Computed values

| Compound | Symmetry | Case | Theory | Remark | Result | measured |
|---|---|---|---|---|---|---|
| Rh3Ti | Pmmn | - | GGA-PBEsol | - | atomic volume 13.9 Å³/atom | Rh3Ti (Pm-3m): volume 13.96 Å³/atom (diffraction) |
| BaCuSb | P63/mmc | Sn substituting for Sb, 1 in 8 | r²SCAN | - | a-axis lattice constant 4.583 Å; cell parameter along the c axis 9.688 Å; average bond length at the dopant site (3 nearest neighbors) 2.625 Å; ΔV_atom/V_atom 0.585 % | - |
| Al3CeNi2 | P6/mmm | neutral antisite Ce on the Ni sublattice, 36-atom simulation cell, with respect to the elemental phases | r²SCAN | - | formation enthalpy 3.35 eV | - |
| B-Nb2O5 | C2/c | Gd substituting for Nb, 1 in 8 | HLE17 | - | total magnetization of the cell 9 μ_B; maximum spin magnetic moment on a single atom 6.651 μ_B | - |
| CoSn2 | I4/mcm | - | DFT-LDA | - | density of states N(E) averaged over approximately EF ± 0.4 eV 0.579 states/eV per atom | - |
| monoclinic ZrO2 | P21/c | Ag substituting for Zr, 1 in 8 | DD-RSH-CAM | - | calculated largest Eg near the Fermi energy 3.137 eV; calculated ε(lowest unoccupied) − ε(highest occupied) 2.767 eV; total magnetization of the cell 1 μ_B; maximum spin magnetic moment on a single atom 0.415 μ_B | undoped ZrO2 (P21/c): band gap 5.5 eV |
| Al2CuGaHf3Rh2 | Cm | Zn replacing Al, sublattice concentration 1/6 | r²SCAN | - | a-axis lattice constant 7.220 Å; length of lattice vector b 12.43 Å; cell parameter along the c axis 3.293 Å; average bond length at the dopant site (4 nearest neighbors) 2.577 Å; ΔV_atom/V_atom -0.296 % | - |
| C5Nb2WZr2 | Cm | - | GGA-PBEsol | - | density of states N(E) averaged over approximately EF ± 0.4 eV 0.310 states/eV per atom | - |
| LaNbSi3 | P63/mmc | neutral interstitial Nb, calculated in a cell of 30 atoms | HSE | - | density of states N(E) averaged over approximately EF ± 0.4 eV 0.328 states/eV per atom | - |
| Al3Ga7 (100) surface | C2/m | d_slab = 7.4 Å | MACE-MPA-0 (machine-learned potential) | - | surface energy 0.63 J/m^2 | - |
| Al4Cr | - | (101) surface slab, film thickness ca. 12 Å, Miller indices {215} referred to the underlying tetragonal lattice | rMS-RPBEl | - | magnetic moment per atom 0.28 μ_B/atom | - |
| GaHfRh2 | P4/mmm | - | HSE12s | - | density of states N(E) averaged over approximately EF ± 0.4 eV 0.333 states/eV per atom | - |
| CuSrZn3 (100) surface | Cmcm | d_slab = 6.0 Å | GGA-PBEsol | - | electron work function 3.52 eV | - |
| Pt2Ta5V | P-4m2 | - | MACE-MPA-0 (machine-learned potential) | - | K0 280 GPa | - |
| As2Ga3InN2 | Pm | neutral interstitial As, calculated in a cell of 32 atoms | BEEF-vdW | - | density of states N(E) averaged over approximately EF ± 0.4 eV 0.159 states/eV per atom | - |
| CdMgSe2 | Pmc21 | neutral Se-site vacancy (site 1 of 2), calculated in a cell of 32 atoms | DD-r2SCANH | - | calculated largest Eg near the Fermi energy 3.192 eV; calculated ε(lowest unoccupied) − ε(highest occupied) 3.192 eV | - |
| Bi4Ni3PtTi3 | Cm | - | GGA-PBEsol | doubtful: the gap is so narrow that the bands may be inverted | directionally averaged hole effective mass (harmonic mean) 0.727 m_e | - |
| CN2Ti3 | P4/nmm | neutral N-site vacancy (site 2 of 2), calculated in a cell of 48 atoms | HISS | - | density of states N(E) averaged over approximately EF ± 0.4 eV 0.247 states/eV per atom | - |
| PtSrZn | P4/nmm | neutral Pt-site vacancy, calculated in a cell of 24 atoms | v2-sregTM | - | density of states N(E) averaged over approximately EF ± 0.4 eV 0.454 states/eV per atom | - |
| Co4Ni8Cu | C2/m | (100) surface, 3.9 Å film | r²SCAN | - | electron work function 4.28 eV | - |
| OSn2Ti6 | Fm-3m | - | GGA-PBEsol | - | density of states N(E) averaged over approximately EF ± 0.2 eV 1.237 states/eV per atom | - |
| MoN3Ta2 (11-20) surface | P-6m2 | d_slab = 4.4 Å | GGA-PBEsol | - | surface energy 2.97 J/m^2 | - |
| Nb3Mo2CrC2N4 | Cm | - | HSE | doubtful | mixing enthalpy with respect to C2/m Nb3Mo2CrN6 and C2/m Nb3Mo2CrC6 -8.599 meV/atom | - |
| Ir3Mo | P63/mmc | Au replacing Ir, sublattice concentration 1/18 | HSE | - | substitution energy 2.10 eV | - |